First-principles data

Calculations on monoclinic VZnCd2Al3 (C2/m) with SevenNet-l3i5 (machine-learned potential) (remark: without LO-TO splitting) yield a top zone-centre optical mode of 357 cm^-1.
With HSE06, we obtain for W5Al (C2/m) a bulk modulus K of 276 GPa.
Calculations on cinnabar-type HgSe with r2SCAN+D3(BJ) yield a cell volume per atom of 26.4 Å³ per atom. Measurements on HgSe (F-43m) find a volume of 28.07 Å³/atom (diffraction).
With vdW-DF-cx, we obtain for TiNbSb (I4mm) (remark: without LO-TO splitting) a top zone-centre optical mode of 240 cm^-1.
Calculations on tetragonal InAlPSb (P-4m2) with PBEsol yield a cell volume per atom of 27.0 Å³ per atom.
Calculations on tetragonal LaAu2Li2 (I4/mmm) with r2SCAN yield a bulk modulus K of 52 GPa.
Calculations on Zr12In2BiSb (Fm-3) with r2SCAN yield a near-Fermi-level density of states (DOS, window half-width ≈ 0.4 eV) of 1.127 states/eV per atom.
With HSE03, we obtain for rhombohedral CoCrF6 (R-3) a largest atomic spin magnetic moment of 3.305 μ_B.
Calculations on TiNi5 (Cmmm) with PBEsol yield a near-Fermi-level density of states (DOS, window half-width ≈ 0.2 eV) of 1.048 states/eV per atom, a polycrystalline shear modulus in the Voigt-Reuss-Hill approximation of 94.55 GPa, an aggregate Young's modulus Y (VRH) of 248.1 GPa, a Poisson's ratio (Voigt–Reuss–Hill average) of 0.312, a polycrystalline P-wave velocity of 6.340 km/s and a transverse wave speed c_T in a polycrystalline solid of 3.313 km/s.
With LDA, we obtain for monoclinic Ru4CoIr7 (C2) (-3.6% uniaxial strain along [010]) a near-Fermi-level density of states (DOS, window half-width ≈ 0.4 eV) of 0.988 states/eV per atom.
With PBEsol, we obtain for orthorhombic MgSc5Ni3Ag3 (Imm2) a ΔE_f of -0.33 eV/atom.
With mBJ, we obtain for hexagonal SiO2 (P6322) (-2.4% uniaxial strain along [11-20]) (remark: doubtful: the cells may differ in a second way, such as a distortion that only some of them made, so their differences needn't come from the stated change) a reciprocal of the direction-averaged inverse hole effective mass of 2.518 m_e.
Calculations on tetragonal RbMnCl3 (P4/mbm) (spins parallel) with r2SCAN yield a net spin moment of 1.00 μ_B/atom.
With vdW-DF, we obtain for W2CoAg (Pmm2) (at 8 GPa) a near-Fermi-level density of states (DOS, window half-width ≈ 0.2 eV) of 0.800 states/eV per atom and a mean carrier speed at the Fermi energy of 3.387 10⁵ m/s.
Calculations on rhombohedral CdMg3Se2Te2 (R3m) with r2SCAN+rVV10 (remark: doubtful: it includes the strain energy of another functional's geometry) yield a ΔE_f of -1.05 eV/atom.
With PBEsol, we obtain for tetragonal V6WPd (I4/mmm) a calculated E_g of 0.00 eV.